Formula & Symmetry & System & Method & Remark & Result & expt. \\
\hline
ordered In$_{0.6}$Al$_{0.4}$P & Imm2, No. 44 & - & PBEsol & - & calculated E$_{gap}$ 1.42 eV & In0.6Al0.4P (alloy, P63mc): band gap 2.23 eV (nanostructure, 300 K, photoluminescence) \\
Fe$_{2}$Se$_{5}$Ta$_{2}$Te & Pm, No. 6 & - & r2SCAN+D3(BJ) & not the ground state & near-Fermi-level density of states (DOS, window half-width ≈ 0.4 eV) 0.324 states/eV per atom; spin polarization near the Fermi level -54.48 %; ω$_{max}$(Γ) of the simulation cell 306.1 1/cm; maximum atom-resolved spin moment 2.991 μ_B; mixing energy relative to FeTaTe$_{3}$ and FeTaSe$_{3}$ in the P21/m structure 3.397 meV atom⁻¹ & - \\
Cs2PdPt2Se4 & Fmmm & - & v2-sregTM & - & directionally averaged hole effective mass (harmonic mean) 1.036 m_e & - \\
BrC$_{3}$N & P2$_{1}$/m, No. 11 & - & HSE06+D3 & - & calculated direct gap E$_{g}$,dir 4.973 eV & - \\
CuNiSb & P4/nmm, No. 129 & - & PBEsol & - & near-Fermi-level density of states (DOS, window half-width ≈ 0.2 eV) 0.595 states/eV per atom; shear modulus (VRH average) 43.65 GPa; isotropic Young's modulus in the Voigt–Reuss–Hill (VRH) scheme 117.2 GPa; elastic constant C$_{11}$ 179.9 GPa; elastic constant C$_{12}$ 70.80 GPa; elastic constant C$_{13}$ 101.4 GPa & - \\
BiSb3O8 & C2 & +1% biaxial strain in the (001) plane & B3LYP & - & calculated E$_{gap}$ 4.12 eV & - \\
LiO$_{4}$RbW & I$\bar{4}$, No. 82 & -2.4% axial strain in the [001] direction & PBEsol & - & lowest Γ-point phonon frequency excluding acoustic modes (imaginary reported as negative) 77.45 1/cm & - \\
Rb2AuH5 & I4mm & +2.4% biaxial strain in the (001) plane & r2SCAN & - & volume per atom 20.3 Å³/atom & - \\